compound & space group & system & functional & cell volume per atom [Å³/atom] & lab value \\
\hline
MgV2O3 (magnesium vanadium oxide) & #164 & - & r2SCAN+U & 9.8 & - \\
alpha-niobium dioxide & - & - & DFT-r2SCAN & 11.8 & volume = 11.71 Å³/atom (diffraction) \\
Ti2CO2 & #12 & - & r2SCAN+rVV10 & 11.5 & - \\
MoSi2O6 & #12 & - & r2SCAN+rVV10 & 12.2 & - \\
Ag4TeO5 & #87 & - & DFT-r2SCAN & 13.8 & - \\
CoNi4Cu intermetallic & #47 & - & DFT-r2SCAN & 10.7 & - \\
Zn2KPo2 & #139 & - & DFT-r2SCAN & 29.6 & - \\
ScGaN2 & Pmn21 & - & DFT-r2SCAN & 11.4 & - \\
SrCoN (strontium cobalt nitride) & #57 & - & DFT-PBEsol & 17.0 & - \\
Pt2GaB2 & C2/m & - & DFT-r2SCAN & 12.1 & - \\
Cu7Se4 (copper selenide) & #164 & spin-unpolarized & r2SCAN+rVV10 & 16.6 & - \\
TiWO5 & P-1 & - & r2SCAN+rVV10 & 12.5 & - \\
Cr7Ge (chromium germanide) & #129 & - & DFT-r2SCAN & 13.1 & - \\
Mg3Au2Al5 intermetallic & #15 & - & DFT-PBEsol & 18.4 & - \\
NiNb2N3 (nickel niobium nitride) & #193 & - & DFT-r2SCAN & 10.2 & - \\
NaMg2 intermetallic & #227 & - & DFT-r2SCAN & 27.7 & - \\
GaNbWS5 (gallium niobium tungsten sulfide) & #1 & spin-unpolarized & r2SCAN+rVV10 & 19.4 & - \\
pentanickel tetraphosphide (Ni5P4) & #156 & - & DFT-r2SCAN & 12.8 & Ni5P4 (P63mc): volume = 12.20 Å³/atom (293 K, diffraction) \\
HfLaAsO6 & #149 & - & r2SCAN+rVV10 & 13.3 & - \\
NiW2O6 (nickel tungsten oxide) & #71 & - & r2SCAN+U & 11.7 & - \\
GaSe & P-6m2 & - & r2SCAN+rVV10 & 24.5 & volume = 24.14 Å³/atom (diffraction) \\
MnFeSi5 (manganese iron silicide) & #63 & - & DFT-r2SCAN & 13.1 & - \\
YCoTiI7 (yttrium cobalt titanium iodide) & #2 & - & r2SCAN+U+rVV10 & 37.8 & - \\
RbAcTe2 (rubidium actinium telluride) & #225 & - & r2SCAN+rVV10 & 35.1 & - \\